formula	space group	system	method	result	expt.
ordered Hf₀.₅Ti₀.₅Ge	P4/mmm	-	PET-OMat-S (machine-learned potential)	bulk modulus B0 112 GPa	-
InCu₂Hf	Fm3̄m	-	PET-OMAD-S (machine-learned potential)	bulk modulus B0 126 GPa	-
AlGa₂N₃	P3m1	+1% biaxial strain in the (0001) plane	DFT-PBEsol	speed of sound (longitudinal, polycrystalline) 7.971 km s⁻¹; speed of sound (shear waves, polycrystal) 4.604 km s⁻¹; Debye temperature derived from elastic moduli 678.7 K	-
Ge₅C₃	P4̄3m	-	hybrid DFT (HSE06)	calculated bandgap energy 0.00 eV	-
iron diphosphide	Pnnm	on the lattice of RuP2	DFT (r2SCAN)	calculated minimum direct band gap 0.719 eV	-
NiCuAl2	P4/mmm	-	PET-OMAD-S (machine-learned potential)	lowest Γ-point phonon frequency excluding acoustic modes (imaginary reported as negative) 150.6 cm⁻¹	-
NaGe₂	P3̄m1	-	DFT (LDA)	lowest Γ-point phonon frequency excluding acoustic modes (imaginary reported as negative) 119.2 cm⁻¹	-
MgMoN2	P63/mmc	-2% biaxial strain in the (0001) plane	DFT-PBE	volume per atom 9.6 Å³ per atom	unstrained MgMoN2 (P63/mmc): volume = 9.68 Å³/atom (298 K, diffraction)